LDA predicts that a sheet of HfZr2Se6 (P-31m) (1 layer) has a calculated energy gap of 0.4 eV.

HSE06@PBE gives a 2D sheet of SSe3Sn2 (Pm, no. 6) (2 layers) a calculated energy gap of 1.3 eV.

r²SCAN+rVV10+SOC predicts that the (100) Ge2HfPt surface (Pmn21, no. 31) (5.7 Å film) has a calculated energy gap of 0.0 eV.

HSE06@PBE gives Al4As2GaP3 (P1, no. 1) a calculated energy gap of 2.2 eV.

Experiment gives LiGaTe2 (I-42d) a band gap of 2.41 eV (chalcopyrite, single crystal, 298 K). HSE06@PBE gives chalcopyrite lithium gallium telluride (I-42d, no. 122) a calculated energy gap of 2.4 eV.

Experiment gives MgSiN2 (Pna21) a band gap of 5.6 eV (wurtzite-type superstructure, orthorhombic, powder, X-ray absorption and emission spectroscopy). PBE0@PBE gives orthorhombic MgSiN2 (Pna21) a calculated energy gap of 6.4 eV.

HSE06@PBE gives AlB3N2P2 (Cm, no. 8) a calculated energy gap of 1.7 eV.

HSE06@PBE predicts that a 2D sheet of BiSbTe3 (R3m, no. 160) (1 layer) has a calculated energy gap of 1.2 eV.

HSE06@PBE gives LiO5SiTa (C2/c, no. 15) a calculated energy gap of 5.7 eV.

r²SCAN+rVV10 predicts that a 2D sheet of HfMoS4Se4W2 (Pm, no. 6) (1 layer) has a calculated energy gap of 0.0 eV.

In experiments on bulk C (diamond, Fd-3m), the band gap is 5.4 eV (0 K). HSE06 predicts that a (110) slab of diamond (carbon) (6.3 Å film, hydrogen-capped) has a calculated energy gap of 3.0 eV.

HSE06@PBE predicts that a 2D sheet of MoSTe has a calculated energy gap of 1.6 eV.

When bulk HfS2 (CdI2-type layered hexagonal, P-3m1) is measured, the band gap is 2.01 eV (single crystal, 300 K, optical absorption). LDA gives a sheet of 1T-HfS2 (P-3m1) (2 layers) a calculated energy gap of 1.0 eV.

HSE06@PBE gives the (010) BBeLiO3 surface (P-1, no. 2) (11.9 Å film) a calculated energy gap of 6.3 eV.

Experimentally, GaAs (F-43m) has a band gap of 1.43 eV (bulk). HSE06 gives zinc-blende gallium arsenide a calculated energy gap of 1.3 eV.

HSEsol predicts that a sheet of BiVP2Br2 (Pm) (2 layers) has a calculated energy gap of 0.0 eV.